When ZrSnO4 (Pnc2, orthorhombic) (on the lattice of TiSnO4) is calculated with LDA, the hole effective mass (harmonic mean over directions) is 2.263 m₀.
We ran PBE on Cu2InScO4 (P2/m, monoclinic) and found that its CBM effective mass is 0.67 m₀.
When RuIr (P-6m2) (-0.5% biaxial strain in the (10-10) plane) is calculated with WC, the near-Fermi-level density of states (DOS, window half-width ≈ 0.2 eV) is 0.844 states/eV per atom and the average band velocity magnitude at EF is 5.704 10⁵ m/s.
Experimentally, Os (P63/mmc) at ambient pressure has a band gap of 0 eV (a metal, no gap). When osmium (Os) (P6_3/mmc, hexagonal) (at 2.5 GPa) is calculated with LDA, the theoretical band gap is 0.00 eV.
When ordered In0.5Ga0.5N (P3m1, trigonal) (+1.5% biaxial strain in the (10-10) plane, other dimensions held) is calculated with PET-MAD-S 1.6 (machine-learned potential) (remark: without LO-TO splitting), the highest-frequency Γ mode without LO–TO splitting is 631 cm^-1.
We ran PBEsol on ordered NiGe0.25Si0.75 (Pm, monoclinic) (+0.75% uniaxial strain along [001]) and found that its near-Fermi-level density of states (DOS, window half-width ≈ 0.2 eV) is 0.274 states/eV per atom.
We ran PBEsol on Pd2CoNiGe2 (P-6m2, hexagonal) and found that its mean atomic volume is 12.9 Å3/atom.
Measurements on unstrained YSe (Fm-3m) find a volume of 23.76 Å³/atom (diffraction). We ran PBEsol on rock salt yttrium monoselenide (-2% biaxial strain in the (001) plane) and found that its mean atomic volume is 22.1 Å3/atom.
As measured, GaN (P63mc) has a band gap of 3.4 eV (wurtzite, at Γ). We ran mBJ on wurtzite gallium nitride and found that its theoretical minimum vertical band gap is 3.129 eV.
When ordered AlP0.5As0.5 (F-43m, cubic) is calculated with revPBE, the hole effective mass (harmonic mean over directions) is 0.294 m₀.
We ran Stillinger-Weber (force field) on Cd5Hg2SeTe6 (Imm2, orthorhombic) (+3% biaxial strain in the (001) plane) and found that its E_strained − E_unstrained is 10.76 meV atom⁻¹ and its average in-plane stress (tensile positive) is 1.702 GPa.
As measured, NbRu (P4/mmm) has a volume of 15.88 Å³/atom (diffraction). We ran PBE on tetragonal NbRu and found that its mean atomic volume is 16.0 Å3/atom.
When ordered In0.5Ga0.5P0.5As0.5 (P3m1, trigonal) (-3% uniaxial strain along [0001], other dimensions held) is calculated with HSE06@PBE, the theoretical band gap is 0.91 eV.
We ran MACE-MPA-0 (machine-learned potential) on zinc blende Si0.5Ge0.5 and found that its G_Hill is 42.90 GPa, its Hill-averaged Young's modulus is 108.1 GPa, its elastic modulus C11 is 115.4 GPa, its elastic modulus C12 is 55.10 GPa and its elastic modulus C44 is 54.33 GPa.
We ran Stillinger-Weber (force field) on ordered Hg0.25Zn0.75S (P3m1, trigonal) and found that its mean atomic volume is 21.1 Å3/atom.
We ran PBEsol on GeSi2O6 (C222, orthorhombic) and found that its mean atomic volume is 14.6 Å3/atom.
We ran PBE on vanadium dioxide (VO2) (P4_2/mnm, tetragonal) (on the lattice of NbO2) and found that its near-Fermi-level density of states (DOS, window half-width ≈ 0.2 eV) is 0.648 states/eV per atom, its spin polarization P close to the Fermi level is 99.81 % and its maximum spin magnetic moment on a single atom is 1.098 μB.
When Y2ScInN4 (R3m) is calculated with PBEsol, the theoretical minimum vertical band gap is 1.424 eV.
When Ag2InGaO4 (P-6m2) is calculated with MACE-MPA-0 (machine-learned potential), the E_f is -1.24 eV atom⁻¹.
We ran PET-MAD-S 1.6+D3(BJ) (machine-learned potential) on WMo3Se8 (P-6m2) and found that its mean atomic volume is 20.8 Å3/atom.
We ran PBE on Cs2HBr (P4/mmm, tetragonal) (remark: without LO-TO splitting) and found that its highest-frequency Γ mode without LO–TO splitting is 449 cm^-1.
When cubic perovskite CsHgF3 is calculated with PBEsol, the E_f is -1.99 eV atom⁻¹.
When MgZnSnSe4 (I-4) (+0.75% shear strain between [001] and [100]) is calculated with PBEsol, the hole effective mass (harmonic mean over directions) is 0.379 m₀, the E_strained − E_unstrained is 0.116 meV atom⁻¹ and the shear stress component is 0.187 GPa.
We ran LDA on CuCd4As3 (P-6m2, hexagonal) (at 0.5 GPa) and found that its near-Fermi-level density of states (DOS, window half-width ≈ 0.2 eV) is 0.336 states/eV per atom.
When HfZrVGeO8 (I-4, tetragonal) is calculated with PBE (remark: doubtful: it includes the strain energy of another functional's geometry), the E_f is -2.70 eV atom⁻¹.
We ran rev-vdW-DF2 on PtNi4Cu5 (P4/mmm, tetragonal) and found that its maximum spin magnetic moment on a single atom is 0.263 μB.
When NiAl7 (P-6m2, hexagonal) (+1.5% biaxial strain in the (0001) plane) is calculated with PBE, the near-Fermi-level density of states (DOS, window half-width ≈ 0.2 eV) is 0.385 states/eV per atom.
We ran rev-vdW-DF2 on GeSi2C2 (R3m, rhombohedral) (at 1.5 GPa) and found that its near-Fermi-level density of states (DOS, window half-width ≈ 0.2 eV) is 0.218 states/eV per atom.
We ran PBE on GaAl2BP4 (Cm) and found that its mean distance between the P site and its first-shell neighbors is 2.253 Å.
We ran GFN1-xTB (tight binding) on ordered Ge0.75Si0.25 (P-3m1, trigonal) and found that its mean atomic volume is 23.7 Å3/atom.
We ran r2SCAN+D3(BJ) on CuBiTe2 (P-4m2) and found that its near-Fermi-level density of states (DOS, window half-width ≈ 0.2 eV) is 0.072 states/eV per atom.
When La6AlPb (P4/mmm, tetragonal) is calculated with r2SCAN, the E_f is -0.36 eV atom⁻¹.